{"compound": "hexagonal Ge5Sb2Te8", "method": "r2SCAN+rVV10", "total magnetic moment per atom [μB per atom]": 0.00}
{"compound": "Zr12O23", "space_group": "P1", "system": "gap: G0W0, wavelength: 230, thickness: 500", "method": "r2SCAN with independent particles and G0W0's gap", "polarization-dependent absorption edge shift [eV]": 0.12, "α(230 nm) [per μm]": 14.79, "maximum theoretical power conversion efficiency (PCE) of a solar absorber layer 500 nm thick [%]": 9.6, "ion-clamped dielectric constant within the independent-particle approximation (IPA)": 4.85}
{"compound": "Pt3Mg3Ge4", "space_group": "Im-3m", "method": "r2SCAN", "redness minus yellowness (a* − b*)": 3.0}
{"compound": "HfC2N4", "space_group": "Pnnm", "method": "r2SCAN+rVV10", "cell volume per atom [Å3/atom]": 14.7}
{"compound": "Y4Ta20Bi4Sb7O4", "space_group": "P2/m", "method": "r2SCAN+rVV10", "cell volume per atom [Å3/atom]": 19.5}
{"compound": "ScSbS3", "space_group": "P21/m", "system": "(001) surface", "method": "r2SCAN+rVV10", "ionization potential (IP) [eV]": 5.78}
{"compound": "AlGa3TeSe3", "space_group": "P3m1", "method": "r2SCAN+D4", "cell volume per atom [Å3/atom]": 26.2}
{"compound": "MgW2O6", "space_group": "P42/mnm", "system": "temperature: 300", "method": "Boltzmann equation in PET-MAD, on a structure that the potential relaxed and DFT didn't", "coherence fraction κ_C/κ_L at 300 K (MLIP, BTE) [%]": 4.00, "MLIP-BTE ratio of four-phonon to total scattering for heat-conducting modes at T = 300 K [%]": 5.0, "κ-weighted median phonon MFP (MLIP, BTE, 300 K) [nm]": 39.0, "lattice contribution to the a-axis thermal conductivity at 300 K (MLFF + BTE) [W/m-K]": 10.51, "lattice contribution to the thermal conductivity along b at 300 K (Boltzmann transport, ML interatomic potential) [W/m-K]": 10.51, "c-axis phonon thermal conductivity κ_ph at T = 300 K (Boltzmann transport equation, MLFF) [W/m-K]": 8.85}
{"compound": "InNaP2", "space_group": "P-421m", "method": "r2SCAN+rVV10", "computed min. direct gap [eV]": 1.81}
{"compound": "LaNiSi", "space_group": "I41md", "method": "r2SCAN", "computed energy band gap [eV]": 0.00, "measured": "band gap = 0 eV (a metal, no gap)"}
{"compound": "Cs2Te3(111) slab", "space_group": "Cmc21", "method": "r2SCAN", "surface energy per unit area [J m⁻²]": 0.16}
{"compound": "AlHgSi5As3", "space_group": "P1", "system": "temperature: 300", "method": "self-consistent phonons (a learned potential corrected by r2SCAN+rVV10, on DFT's structure as the potential relaxed it when warm)", "static frequency of the softest supercell mode at 300 K from SCPH with an r2SCAN-corrected MLIP [cm-1]": 37, "SCPH static frequency of the lowest cell-doubling phonon at 300 K with an r2SCAN-corrected MLIP [cm-1]": 40, "static frequency of the lowest-lying zone-centre optic mode at 300 K by SCPH with an interatomic potential corrected to the r2SCAN level [cm-1]": 62, "static frequency of the lowest zone-center optical phonon, if polar, at 300 K (SCPH, r2SCAN-corrected potential) [cm-1]": 62, "lattice anharmonicity σ at 300 K calculated by SCPH with an r2SCAN+rVV10-corrected machine-learning force field": 0.19, "volume at 300 K from SCPH with an r2SCAN-corrected machine-learned potential [Å3/atom]": 22.11}
{"compound": "Li2SiC3N6", "space_group": "R-3c", "method": "r2SCANh", "formation energy [eV/atom]": -0.45}
{"compound": "V2CH2", "space_group": "P-3m1", "method": "PBEsol", "bulk modulus B_0 [GPa]": 233}
{"compound": "Cs3GeTe3", "space_group": "C2/c", "method": "r2SCAN+rVV10", "formation energy [eV/atom]": -1.01}
{"compound": "Al4Pd2Li", "space_group": "R-3m", "method": "r2SCAN", "plasma energy (minimum over polarisation directions) [eV]": 7.48, "second-highest principal plasma energy divided by the highest": 1, "flat-surface absorptance averaged over the solar spectrum [%]": 25, "T_vis (daylight, 10 nm thick film) [%]": 70, "Q_LSP (−ε′/ε″) at 800 nm": 5.05, "optical reflectivity at a wavelength of 800 nm [%]": 92}